Benchmark for Pb4Sb6S13 (P1)

Volume: measured: 25.01 Å³/atom (diffraction) | calculated: r2SCAN+rVV10 24.81 Å³/atom; rVV10 26.21 Å³/atom